DFT results

With PW91, we obtain for Hf₅NbC₂N₄ [P-3m1] (remark: doubtful: it includes the strain energy of another functional's geometry) an energy of formation of -1.47 eV/atom. With MACE-MPA-0 (machine-learned potential), we obtain for Sn₄O₇Te [Pmm2] an energy of formation of -1.42 eV/atom. In the lab, PbTiO3 (P4mm) shows a formation enthalpy of -1191 kJ/mol (single crystal, 298 K, Knudsen effusion mass spectrometry with DSC heat capacities). With DFT-PBEsol, we obtain for cubic PbTiO₃ [Pm-3m] (Pm-3m starting model) an energy of formation of -2.39 eV/atom. Calculations on Al₂AsSb [P3m1] with DFT (r2SCAN) yield an energy of formation of -0.40 eV/atom. Calculations on Hf₂S₃Te [P3m1] with PET-MAD-S 1.6 (machine-learned potential) (remark: doubtful: it includes the strain energy of another functional's geometry) yield an energy of formation of -1.38 eV/atom. With DFT-PBE, we obtain for Ti₂ZrWSi₄ [Pm] an energy of formation of -0.58 eV/atom. With DFT-PBE, we obtain for ZrTi3O8 [P2/m] an energy of formation of -3.17 eV/atom. With vdW-DF-cx, we obtain for NbFe₆Ge₆ [P6/mmm] (remark: doubtful: it includes the strain energy of another functional's geometry) an energy of formation of -0.16 eV/atom. Calculations on SnGeSb₄S₈ [Cm] with DFT-PBE yield an energy of formation of -0.20 eV/atom. Calculations on LuGa₂AlO₆ [Cm] with MACE-MPA-0 (machine-learned potential) yield an energy of formation of -2.71 eV/atom. Calculations on Sc₆GaTe₂ [P-62m] with DFT-PBE (remark: doubtful: it includes the strain energy of another functional's geometry) yield an energy of formation of -0.71 eV/atom. As measured, CoPt (P4/mmm) has a formation enthalpy of -26.8 kJ/mol (ordered). With MACE-MPA-0 (machine-learned potential), we obtain for L11 CoPt [R-3m] an energy of formation of -0.04 eV/atom. Calculations on HfTiN2 [P-6m2] with DFT (r2SCAN) (remark: doubtful: it includes the strain energy of another functional's geometry) yield an energy of formation of -1.87 eV/atom. Calculations on Hg₆S₃SeTe₂ [P3m1] with DFT (LDA) (remark: doubtful: it includes the strain energy of another functional's geometry) yield an energy of formation of -0.18 eV/atom. Calculations on Cd₅SSe₂Te₂ [Imm2] with DFT (LDA) yield an energy of formation of -0.37 eV/atom. With MACE-MPA-0 (machine-learned potential), we obtain for Ga₂Te₅ [I4/m] an energy of formation of -0.26 eV/atom. With DFT-PBEsol, we obtain for Fe₂Co₃Pt [Cmmm] an energy of formation of 0.00 eV/atom. With PET-OMat-S (machine-learned potential), we obtain for TiNbMo₂ [Imm2] an energy of formation of -0.11 eV/atom. With SevenNet-l3i5 (machine-learned potential), we obtain for Pb₃ZrTi₂O₉ [Pm] an energy of formation of -2.35 eV/atom. Calculations on HgNi₃OF₆ [Cmc2₁] with PBE+U yield an energy of formation of -1.75 eV/atom. With DFT-PBE, we obtain for LiCuH₂ [P4/mmm] an energy of formation of -0.09 eV/atom. Calculations on a 2D form of CdCl₂ with DFT (r2SCAN) yield an energy of formation of -1.36 eV/atom. Calculations on HfTiV2O8 [P2] with RPBE yield an energy of formation of -2.65 eV/atom. With DFT-PBE, we obtain for LiFe₂ZnAs₂ [P4mm] an energy of formation of -0.26 eV/atom.